First-principles data

Within r2SCANh, triclinic Be8Ge7CAs4P12 in P1, triclinic is found to have a calculated band-gap energy of 1.51 eV. Within HSE06, monoclinic Cu2CdSnTe2Se2 in C2, monoclinic is found to have a calculated band-gap energy of 0.69 eV. Within HSE06, orthorhombic KCu2NbSe4 (potassium copper niobium selenide) in Ama2, orthorhombic is found to have a calculated band-gap energy of 2.27 eV. trigonal Ba2CaO3 (barium calcium oxide) in P-3m1, trigonal (start: r²SCAN) was studied in GW (G0W0@r2SCAN), where its calculated band-gap energy equals 4.27 eV. magnesite (magnesium carbonate) in R-3c, rhombohedral was studied in DD-RSH-CAM, where its calculated band-gap energy equals 10.15 eV. Within HSE06, tetragonal NaYTe4 (sodium yttrium telluride) in P4/nbm, tetragonal is found to have a calculated band-gap energy of 0.57 eV. As measured, Ag2ZnGeS4 (phase not stated) has a band gap of 2.5 eV (powder). kesterite Ag2ZnGeS4 in I-4, tetragonal was studied in DD-r2SCANH with spin-orbit coupling, where its calculated band-gap energy equals 2.44 eV. Experimentally, BiSiTe3 (R-3) has a band gap of 0.25 eV (infrared absorption edge). BiSiTe3 in P-31m was studied in HSE06, where its calculated band-gap energy equals 1.25 eV. tetragonal HfZrC2 (hafnium zirconium carbide) in P4/nmm, tetragonal was studied in r²SCAN, where its calculated band-gap energy equals 0.00 eV. Within r2SCANh, Cs2K2TeO5 in P42/mnm is found to have a calculated band-gap energy of 3.80 eV. Within r2SCAN+rVV10, trigonal Bi4InSe7 (bismuth indium selenide) in P3m1, trigonal (remark: without spin-orbit coupling) is found to have a calculated band-gap energy of 0.50 eV. monoclinic MgCd7In16Br32 (magnesium cadmium indium bromide) in C2/m, monoclinic was studied in HSEsol, where its calculated band-gap energy equals 2.52 eV. Experiment gives La2ZnTiO6 (P21/c) a band gap of 3.9 eV (powder, diffuse reflectance). double perovskite lanthanum zinc titanate was studied in HSEsol, where its calculated band-gap energy equals 4.71 eV. Experiment gives SrCu2GeS4 (trigonal) a band gap of 2.8 eV. Within HSE06, tetragonal SrCu2GeS4 in I-42m, tetragonal is found to have a calculated band-gap energy of 2.10 eV. Within GW (G0W0@r2SCAN), tetragonal In2AlP3 (indium aluminum phosphide) in I-4m2, tetragonal (start: r²SCAN) is found to have a calculated band-gap energy of 2.23 eV. trigonal CdSb4Te7 in P-3m1, trigonal was studied in vdW-DF3-opt2, where its calculated band-gap energy equals 0.00 eV.